Relaxed structures from a DFT study of Cr on Al's site in AlP (F-43m)

They can include metastable forms and reference structures, such as a clean host or a free molecule. Learned potentials proposed many of the starting structures, and made any amorphous part.

A periodic cell (Al26CrP27, charge -2, net moment 5 μB), relaxed in HSE06:
54
Lattice="-8.2175 0 8.2175 0 8.2175 8.2175 -8.2175 8.2175 0" pbc="T T T"
P -4.109 4.117 4.108
P -6.85 6.852 4.1
P -9.593 9.596 4.1
Al -5.484 5.489 5.483
Al -8.219 8.221 5.465
Al -10.952 10.958 5.483
P -6.843 4.104 6.844
P -9.588 6.85 6.847
P -12.335 9.596 6.841
P -6.844 9.595 6.845
P -9.589 12.342 6.846
P -4.101 6.851 6.851
Al -8.217 5.463 8.218
Al -10.97 8.221 8.215
Al -5.464 8.221 8.22
Al -8.218 10.971 8.218
Cr -8.216 16.421 8.222
Al -13.717 10.934 8.254
Al -10.94 13.713 8.254
P -9.591 4.103 9.592
P -6.847 6.849 9.588
P -12.335 6.853 9.584
P -15.045 9.607 9.608
P -9.591 9.595 9.591
P -4.099 9.595 9.593
P -12.331 12.327 9.579
P -6.847 12.342 9.588
P -9.616 15.04 9.617
Al -13.717 8.255 10.935
Al -16.398 10.934 10.935
Al -8.254 13.713 10.941
Al -10.941 16.401 10.943
Al -10.952 5.489 10.951
Al -8.215 8.22 10.97
Al -10.969 10.965 10.973
Al -5.483 10.957 10.95
Al -13.689 13.683 10.964
P -9.585 6.851 12.334
P -12.324 9.574 12.328
P -6.842 9.595 12.335
P -15.073 12.327 12.322
P -9.576 12.325 12.334
P -12.326 15.07 12.327
Al -10.932 8.254 13.721
Al -8.253 10.931 13.721
Al -13.68 10.964 13.683
Al -16.398 13.714 13.713
Al -10.962 13.681 13.69
Al -13.711 16.402 13.711
P -9.603 9.603 15.048
P -15.037 15.042 15.037
P -12.319 12.325 15.076
Al -10.931 10.932 16.398
Al -13.712 13.713 16.399

A periodic cell (Al26CrP27, charge +3), relaxed in HSE06:
54
Lattice="-8.2175 0 8.2175 0 8.2175 8.2175 -8.2175 8.2175 0" pbc="T T T"
Al -2.778 2.785 0.085
Al -5.448 5.452 0.071
Al -5.473 2.755 2.746
Al -2.774 0.081 2.776
Al -0.078 2.78 2.775
Al -8.151 5.451 2.77
Al -2.753 5.475 2.753
Al -5.445 8.15 2.772
P -4.107 4.107 4.111
P -6.853 6.856 4.126
P -9.573 9.577 4.133
Al -5.44 0.08 5.441
Al -8.138 2.783 5.441
Al -0.069 5.451 5.447
Al -2.776 8.146 5.441
Al -2.742 2.751 5.473
Al -10.941 5.49 5.494
Al -5.467 5.475 5.464
Al -8.209 8.212 5.509
Al -5.49 10.946 5.49
P -9.587 6.854 6.849
P -6.847 9.592 6.846
P -6.856 4.136 6.856
P -4.129 6.857 6.854
P -12.302 9.577 6.86
P -9.575 12.308 6.858
Al -5.441 2.781 8.137
Al -2.77 5.449 8.144
Al -8.216 5.512 8.217
Al -10.926 8.214 8.225
Al -5.509 8.215 8.212
Al -8.215 10.927 8.22
Cr -8.211 16.392 8.225
P -15.182 9.492 9.461
P -9.533 15.149 9.522
P -9.577 4.139 9.58
P -12.307 6.857 9.582
P -6.849 6.854 9.587
P -9.588 9.592 9.589
P -4.133 9.578 9.576
P -12.327 12.328 9.599
P -6.857 12.31 9.579
Al -5.494 5.49 10.941
Al -8.222 8.216 10.927
Al -10.945 10.945 10.946
P -9.58 6.857 12.306
P -12.327 9.608 12.327
P -6.859 9.579 12.305
P -15.054 12.328 12.325
P -9.601 12.327 12.327
P -12.325 15.052 12.325
P -12.325 12.328 15.054
P -15.125 15.151 15.126
P -9.455 9.472 15.206

A periodic cell (Al26CrP27, charge +3, net moment 2 μB), relaxed in HSE06:
54
Lattice="-8.2175 0 8.2175 0 8.2175 8.2175 -8.2175 8.2175 0" pbc="T T T"
Al -2.735 2.749 0.036
Al -5.461 5.471 0.024
Al -0.034 2.749 2.743
Al -5.472 2.763 2.744
Al -2.759 0.027 2.758
Al -8.197 5.471 2.754
P -4.108 4.119 4.11
P -6.851 6.847 4.107
P -9.598 9.586 4.116
Al -5.459 0.026 5.46
Al -8.184 2.747 5.48
Al -2.744 2.758 5.474
Al -5.478 5.506 5.476
Al -0.024 5.47 5.464
Al -8.229 8.24 5.478
P -6.843 4.119 6.841
P -9.592 6.828 6.844
P -4.11 6.849 6.848
P -12.318 9.587 6.836
P -9.588 12.315 6.845
P -6.852 9.568 6.852
Al -5.476 2.749 8.181
Al -8.216 5.497 8.218
Al -2.755 5.469 8.189
Al -10.957 8.24 8.206
Al -5.478 8.24 8.229
Al -8.218 10.975 8.217
Cr -8.21 16.384 8.225
P -9.59 4.12 9.594
P -12.326 6.847 9.587
P -6.843 6.83 9.592
P -15.098 9.576 9.553
P -9.584 9.568 9.583
P -4.117 9.587 9.598
P -12.327 12.307 9.583
P -6.848 12.314 9.589
P -9.592 15.071 9.585
Al -10.956 5.505 10.959
Al -13.697 8.23 10.956
Al -8.205 8.241 10.957
Al -10.954 10.966 10.954
Al -13.696 13.691 10.958
P -9.584 6.849 12.326
P -12.324 9.577 12.329
P -6.836 9.588 12.319
P -15.068 12.307 12.325
P -9.584 12.303 12.33
P -12.327 15.045 12.326
Al -10.949 8.229 13.703
Al -13.698 10.966 13.698
Al -10.957 13.693 13.695
P -9.546 9.566 15.109
P -12.323 12.303 15.07
P -15.064 15.071 15.066

A periodic cell (Al26CrP27, charge +1, net moment 2 μB), relaxed in DD-RSH-CAM:
54
Lattice="-8.2175 0 8.2175 0 8.2175 8.2175 -8.2175 8.2175 0" pbc="T T T"
Al -2.727 2.736 0.028
Al -5.443 5.455 0.03
Al -0.032 2.744 2.732
Al -5.483 2.757 2.736
Al -2.745 5.483 2.746
Al -2.763 0.06 2.759
Al -8.192 5.458 2.777
P -4.112 4.114 4.112
P -6.848 6.866 4.112
P -9.583 9.595 4.123
Al -0.03 5.459 5.445
Al -5.457 0.06 5.456
Al -8.197 2.734 5.491
Al -2.732 2.755 5.479
Al -10.947 5.478 5.487
Al -5.478 5.488 5.471
Al -8.218 8.216 5.492
Al -2.738 8.216 5.477
Al -5.478 10.957 5.481
P -6.846 4.126 6.843
P -9.591 6.851 6.85
P -4.12 6.864 6.843
P -12.309 9.6 6.847
P -6.844 9.594 6.844
P -9.58 12.334 6.856
Al -5.483 2.741 8.185
Al -8.215 5.487 8.215
Al -2.774 5.463 8.182
Al -10.946 8.222 8.219
Al -5.491 8.216 8.219
Al -8.215 10.948 8.216
Cr -8.208 16.355 8.227
P -9.589 4.133 9.587
P -12.316 6.859 9.586
P -6.85 6.85 9.59
P -15.073 9.585 9.58
P -9.588 9.597 9.589
P -4.127 9.599 9.583
P -12.338 12.317 9.589
P -6.858 12.336 9.581
P -9.641 15.027 9.639
Al -5.485 5.481 10.948
Al -8.216 8.221 10.948
Al -13.682 8.214 10.964
Al -10.956 10.951 10.959
P -9.587 6.86 12.317
P -12.326 9.596 12.333
P -6.851 9.601 12.312
P -15.063 12.317 12.311
P -9.589 12.313 12.341
P -12.325 15.064 12.327
P -15.012 15.027 15.014
P -9.567 9.57 15.09
P -12.308 12.315 15.066

A periodic cell (Al26CrP27, net moment 3 μB), relaxed in DD-RSH-CAM:
54
Lattice="-8.2175 0 8.2175 0 8.2175 8.2175 -8.2175 8.2175 0" pbc="T T T"
Al -2.739 0.022 2.739
Al -8.209 5.489 2.744
Al -2.728 5.455 2.734
Al -8.197 10.942 2.745
Al -5.431 8.191 2.787
P -4.107 4.102 4.11
P -6.842 6.842 4.128
P -9.58 9.593 4.115
Al -2.784 8.198 5.432
Al -5.477 0.021 5.479
Al -10.955 5.478 5.482
Al -5.484 5.454 5.489
Al -8.215 8.214 5.487
Al -10.951 10.956 5.484
Al -5.481 10.963 5.482
P -4.123 6.845 6.843
P -9.587 12.338 6.848
P -6.852 4.08 6.851
P -9.581 6.842 6.854
P -12.321 9.593 6.855
P -6.849 9.594 6.851
Cr -8.223 0.087 8.215
Al -13.694 5.49 8.226
Al -8.216 5.455 8.218
Al -2.737 5.493 8.211
Al -10.949 8.214 8.22
Al -5.483 8.214 8.218
Al -13.691 10.942 8.237
Al -8.216 10.965 8.218
P -9.583 4.08 9.583
P -12.307 6.842 9.593
P -6.854 6.843 9.581
P -9.584 9.595 9.584
P -4.112 9.595 9.579
P -12.32 12.338 9.587
P -6.845 12.336 9.589
P -9.577 15.081 9.588
P -14.988 9.553 9.667
Al -5.48 5.478 10.955
Al -8.218 8.215 10.951
Al -10.953 10.962 10.954
Al -5.481 10.954 10.955
P -9.59 6.845 12.312
P -12.328 9.611 12.325
P -6.856 9.593 12.324
P -15.066 12.339 12.332
P -9.589 12.342 12.317
P -12.325 15.07 12.326
Al -8.221 5.492 13.697
Al -8.242 10.95 13.684
P -9.673 9.577 14.975
P -12.335 12.341 15.066
P -15.067 15.083 15.076
Al -10.964 10.947 16.412

A periodic cell (Al26CrP27, charge -1, net moment 4 μB), relaxed in DD-RSH-CAM:
54
Lattice="-8.2175 0 8.2175 0 8.2175 8.2175 -8.2175 8.2175 0" pbc="T T T"
P -4.11 4.108 4.108
P -6.846 6.85 4.101
P -9.588 9.589 4.096
Al -5.477 5.486 5.48
Al -8.216 8.218 5.468
Al -10.96 10.941 5.478
Al -8.207 13.683 5.476
P -6.846 4.118 6.846
P -4.097 6.849 6.847
P -9.591 6.856 6.846
P -12.345 9.589 6.847
P -6.843 9.587 6.845
P -9.593 12.318 6.842
Al -8.217 5.481 8.218
Cr -16.429 8.224 8.223
Al -10.971 8.218 8.218
Al -5.463 8.217 8.218
Al -13.7 10.969 8.242
Al -8.217 10.955 8.218
Al -10.953 13.686 8.232
P -9.589 4.119 9.589
P -12.339 6.85 9.588
P -6.844 6.856 9.59
P -9.591 9.587 9.589
P -4.09 9.59 9.587
P -15.011 9.659 9.649
P -12.325 12.332 9.589
P -6.842 12.319 9.592
P -9.597 14.999 9.605
Al -10.934 16.404 10.937
Al -10.958 5.486 10.955
Al -13.7 8.246 10.955
Al -8.217 8.217 10.968
Al -5.476 10.941 10.957
Al -16.414 10.97 10.958
Al -10.963 10.959 10.966
Al -13.689 13.695 10.963
Al -8.229 13.683 10.959
P -9.589 6.849 12.333
P -12.324 9.586 12.328
P -6.847 9.589 12.34
P -15.063 12.333 12.326
P -9.589 12.332 12.329
P -12.325 15.079 12.327
Al -10.948 8.245 13.701
Al -13.687 10.96 13.69
Al -8.239 10.968 13.698
Al -10.962 13.694 13.693
Al -13.718 16.403 13.715
P -9.636 9.654 15.009
P -15.056 14.998 15.046
P -12.325 12.332 15.066
Al -10.949 10.966 16.411
Al -13.699 13.686 16.42

A periodic cell (Al26CrP27, charge -2, net moment 5 μB), relaxed in DD-RSH-CAM:
54
Lattice="-8.2175 0 8.2175 0 8.2175 8.2175 -8.2175 8.2175 0" pbc="T T T"
P -4.109 4.122 4.108
P -6.848 6.85 4.095
P -9.591 9.594 4.1
Al -5.488 5.489 5.487
Al -8.216 8.217 5.465
Al -10.951 10.958 5.483
P -6.847 4.101 6.847
P -4.095 6.849 6.847
P -9.589 6.851 6.847
P -12.335 9.594 6.843
P -6.848 9.593 6.848
P -9.59 12.346 6.846
Al -8.216 5.467 8.218
Al -10.97 8.218 8.219
Al -5.464 8.217 8.217
Al -8.217 10.976 8.217
Cr -8.215 16.424 8.221
Al -13.713 10.939 8.258
Al -10.943 13.71 8.261
P -9.587 4.102 9.588
P -12.34 6.85 9.587
P -6.846 6.852 9.59
P -15.03 9.626 9.622
P -9.586 9.594 9.587
P -4.1 9.593 9.592
P -12.33 12.324 9.58
P -6.846 12.347 9.589
P -9.63 15.028 9.63
Al -10.947 5.489 10.948
Al -13.715 8.26 10.937
Al -16.395 10.938 10.939
Al -8.26 13.711 10.943
Al -10.944 16.396 10.946
Al -8.218 8.217 10.972
Al -10.967 10.962 10.971
Al -5.484 10.958 10.951
Al -13.688 13.681 10.965
P -9.587 6.849 12.339
P -12.325 9.577 12.328
P -6.843 9.593 12.335
P -15.074 12.325 12.322
P -9.577 12.324 12.332
P -12.326 15.072 12.326
Al -10.934 8.26 13.717
Al -8.257 10.935 13.716
Al -13.682 10.963 13.685
Al -16.391 13.711 13.711
Al -10.962 13.68 13.69
Al -13.707 16.395 13.708
P -9.618 9.622 15.034
P -15.023 15.029 15.023
P -12.32 12.323 15.076
Al -10.936 10.935 16.396
Al -13.71 13.711 16.392

A periodic cell (Al26CrP27, charge +3), relaxed in DD-RSH-CAM:
54
Lattice="-8.2175 0 8.2175 0 8.2175 8.2175 -8.2175 8.2175 0" pbc="T T T"
Al -2.777 2.776 0.087
Al -5.442 5.449 0.068
Al -5.48 2.76 2.741
Al -2.78 0.09 2.78
Al -0.079 2.774 2.774
Al -8.157 5.449 2.775
Al -2.749 5.477 2.751
Al -5.447 8.159 2.77
P -4.107 4.109 4.109
P -6.852 6.857 4.119
P -9.579 9.584 4.134
Al -5.436 0.091 5.438
Al -8.136 2.774 5.444
Al -0.065 5.448 5.442
Al -2.772 8.154 5.446
Al -2.735 2.756 5.478
Al -10.937 5.492 5.498
Al -5.47 5.476 5.464
Al -8.211 8.213 5.504
Al -5.491 10.938 5.493
P -6.855 4.131 6.854
P -9.583 6.856 6.851
P -4.125 6.856 6.851
P -12.297 9.584 6.854
P -6.852 9.589 6.851
P -9.575 12.321 6.858
Al -5.441 2.775 8.131
Al -2.776 5.447 8.146
Al -8.217 5.506 8.218
Al -10.93 8.213 8.224
Al -5.504 8.215 8.213
Al -8.216 10.935 8.219
Cr -8.21 16.377 8.225
P -15.184 9.497 9.458
P -9.552 15.144 9.538
P -9.579 4.131 9.582
P -12.313 6.857 9.585
P -6.851 6.856 9.583
P -9.584 9.589 9.584
P -4.136 9.585 9.583
P -12.331 12.322 9.607
P -6.858 12.324 9.579
Al -5.496 5.493 10.938
Al -8.222 8.214 10.931
Al -10.942 10.939 10.945
P -9.583 6.858 12.314
P -12.325 9.609 12.327
P -6.855 9.584 12.301
P -15.044 12.322 12.322
P -9.607 12.321 12.333
P -12.326 15.047 12.327
P -12.321 12.322 15.046
P -15.107 15.144 15.108
P -9.452 9.475 15.211

A periodic cell (Al26CrP27, charge +3, net moment 2 μB), relaxed in DD-RSH-CAM:
54
Lattice="-8.2175 0 8.2175 0 8.2175 8.2175 -8.2175 8.2175 0" pbc="T T T"
Al -2.726 2.741 0.019
Al -5.453 5.466 0.021
Al -0.027 2.746 2.735
Al -5.479 2.763 2.74
Al -2.765 0.041 2.763
Al -8.201 5.466 2.764
P -4.107 4.115 4.109
P -6.851 6.851 4.102
P -9.592 9.589 4.114
Al -5.454 0.042 5.454
Al -8.199 2.742 5.49
Al -2.738 2.758 5.479
Al -10.955 5.475 5.479
Al -5.479 5.511 5.474
Al -0.023 5.467 5.455
Al -8.229 8.237 5.48
P -6.842 4.117 6.839
P -9.592 6.826 6.845
P -4.107 6.853 6.845
P -12.317 9.59 6.842
P -9.585 12.324 6.847
P -6.853 9.57 6.851
Al -5.483 2.746 8.188
Al -8.217 5.494 8.219
Al -2.765 5.467 8.189
Al -10.955 8.238 8.208
Al -5.479 8.24 8.227
Al -8.218 10.977 8.217
Cr -8.205 16.359 8.23
P -9.595 4.116 9.594
P -6.842 6.828 9.59
P -12.331 6.85 9.588
P -15.073 9.591 9.577
P -9.583 9.57 9.583
P -4.117 9.593 9.591
P -12.332 12.306 9.582
P -6.851 12.324 9.587
P -9.636 15.03 9.631
Al -10.956 5.511 10.959
Al -13.693 8.245 10.959
Al -8.206 8.238 10.955
Al -10.953 10.969 10.953
Al -13.698 13.691 10.956
P -9.586 6.855 12.331
P -12.323 9.585 12.33
P -6.845 9.591 12.32
P -15.069 12.305 12.32
P -9.583 12.3 12.335
P -12.327 15.048 12.326
Al -10.949 8.249 13.704
Al -13.699 10.97 13.7
P -15.019 15.031 15.02
P -9.561 9.572 15.093
P -12.318 12.302 15.071

A periodic cell (Al26CrP27, net moment 3 μB), relaxed in HSE06:
54
Lattice="-8.2175 0 8.2175 0 8.2175 8.2175 -8.2175 8.2175 0" pbc="T T T"
Al -2.736 0.02 2.738
Al -2.726 5.447 2.723
Al -8.209 5.492 2.74
Al -5.439 8.197 2.779
Al -8.194 10.941 2.751
P -4.114 4.103 4.099
P -6.84 6.843 4.127
P -9.583 9.592 4.115
Al -2.767 8.198 5.446
Al -5.482 0.024 5.477
Al -2.738 2.745 5.476
Al -5.489 5.448 5.49
Al -10.955 5.476 5.482
Al -8.216 8.213 5.485
Al -5.474 10.958 5.484
P -4.125 6.842 6.84
P -12.319 9.594 6.848
P -6.852 9.595 6.849
P -9.59 12.343 6.841
P -6.856 4.073 6.858
P -9.582 6.842 6.851
Cr -8.205 0.071 8.224
Al -13.697 5.495 8.227
Al -8.217 5.457 8.217
Al -2.735 5.497 8.21
Al -10.953 8.212 8.216
Al -5.485 8.212 8.213
Al -13.687 10.937 8.24
Al -2.74 10.934 8.197
Al -8.221 10.967 8.212
P -9.575 4.071 9.577
P -12.309 6.843 9.595
P -6.852 6.841 9.58
P -9.588 9.596 9.579
P -4.115 9.589 9.579
P -12.318 12.34 9.588
P -6.852 12.338 9.582
P -9.569 15.094 9.573
P -14.999 9.555 9.658
Al -8.223 8.211 10.944
Al -5.486 10.956 10.945
Al -5.477 5.481 10.956
Al -10.951 10.959 10.958
P -9.596 6.842 12.304
P -12.322 9.598 12.331
P -6.856 9.589 12.312
P -15.059 12.34 12.336
P -9.583 12.338 12.323
P -12.326 15.073 12.329
Al -8.225 5.495 13.691
Al -8.235 10.934 13.691
P -9.638 9.546 15.008
P -12.332 12.338 15.07
P -15.081 15.093 15.075
